Computed values

| compound | symmetry | case | method | remark | result | experiment |
|---|---|---|---|---|---|---|
| HgFeAl4Se8 | F-43m, cubic | biaxial ε_∥ = +0.75%, (001) plane | DFT (PBEsol) | - | highest spin magnetic moment among all atomic sites 3.238 Bohr magnetons; ΔE vs. the undeformed cell 0.548 meV per atom; ⟨σ$_∥$⟩ (tension positive) 0.563 GPa | - |
| ordered Zr$_{0.5}$Ti$_{0.5}$S$_2$ | P2$_1$2$_1$2, No. 18 | - | DFT (PBE) | - | density 3.498 g/cm3; mean nearest-neighbour (NN) spacing 2.391 Å; length of lattice vector a 5.641 Å; unit-cell parameter b 6.235 Å; lattice parameter c 7.216 Å; minimum distance from Ti to any other atom 2.359 Å | - |
| ordered W$_{0.5}$Mo$_{0.5}$Ge$_{0.5}$Si$_{1.5}$ | P4mm, No. 99 | - | DFT (PBEsol) | - | DOS within ~0.2 eV of E$_F$ 0.095 states/eV per atom | - |
| α-elemental tin | - | - | rev-vdW-DF2 | - | volume 37.4 A^3/atom | volume = 34.19 Å³/atom (diffraction) |
| Pb$_3$ZrTi$_2$O$_9$ | P4mm, No. 99 | - | SevenNet-l3i5 (machine-learned potential) | doubtful: it relaxed to a cell whose proportions differ from the given one's by over 8% | volume 14.5 A^3/atom | - |
| SrSc$_2$SnO$_6$ | R32, No. 155 | - | DFT (PBEsol) | doubtful | hole effective mass (harmonic mean over directions) 1.541 m0 | - |
| strontium dioxide | Fm-3m, No. 225 | at p = 4 GPa | r2SCAN meta-GGA | doubtful: a missing or small moment may come from starting with too little spin, or none | DOS within ~0.2 eV of E$_F$ 2.495 states/eV per atom; ⟨v$_F$⟩ 1.584 10⁵ m/s; ΔH relative to I4/mmm 975.6 meV per atom | - |
| SbTaP2Cl2 | No. 187 | lattice parameters set to SbTaAs2Cl2 values | vdW-DF-cx | - | calculated bandgap 0.00 eV | - |
| ordered Cd$_{0.5}$Hg$_{0.5}$CaS$_2$ | P3m1, No. 156 | - | MACE-MPA-0 (machine-learned potential) | - | wavenumber of the lowest-lying optical phonon at the Brillouin zone centre (negative if imaginary) 15.74 1/cm | - |
| Bi2AsTe3 | P-3m1 | - | DFT (PBEsol) | - | density 8.086 g/cm3; mean nearest-neighbour (NN) spacing 3.073 Å; length of lattice vector a 4.385 Å; lattice parameter c 10.80 Å; ⟨d⟩ from the As site to its 6 NNs 2.978 Å | - |
| Cd2MgS3 | P3m1 | +2.4% biaxial strain in the (0001) plane | HSE06@PBE | - | calculated bandgap 2.45 eV | - |
| GeO | - | sheet | r2SCAN meta-GGA | - | m$_e$* 0.63 m0 | - |